First-principles data

| Formula | Space group | Case | Method | Remark | Volume per atom [Å3/atom] | observed |
|---|---|---|---|---|---|---|
| GeSe2 | #122 | - | r2SCAN meta-GGA | - | 28.1 | - |
| Ba2FeRuO6 | #225 | - | PBEsol+U | - | 12.7 | - |
| CoRhIn4 | #47 | (2,2) superlattice | r2SCAN meta-GGA | - | 20.3 | - |
| LuScNi2Al4 | #12 | (2,2) superlattice | SevenNet-l3i5 (machine-learned potential) | - | 16.5 | - |
| 2H-ScCuO2 | - | - | MACE-MPA-0 (machine-learned potential) | - | 13.1 | volume 12.74 Å³/atom (290 K, diffraction) |
| Hf2SiGeO8 | #13 | (2,2) superlattice | MACE-MPA-0 (machine-learned potential) | - | 11.4 | - |
| Li2MnBr4 | #65 | - | SevenNet-l3i5 (machine-learned potential) | - | 24.5 | - |
| Hf2Zr2CN2 | #3 | (2,2) superlattice | PET-MAD-S 1.6 (machine-learned potential) | - | 13.9 | - |
| Cr2Ga | #139 | - | DFT (PBEsol) | - | 12.1 | - |
| SrNiCuGe | #186 | - | r2SCAN meta-GGA | - | 19.7 | - |
| Ti2Co3Ir3 | #166 | (1,1) superlattice | r2SCAN+rVV10 | doubtful: a missing or small moment may come from starting with too little spin, or none | 12.8 | - |
| NbMoSe4 | R3m | 1 + 1 superlattice | DFT-LDA | - | 20.1 | - |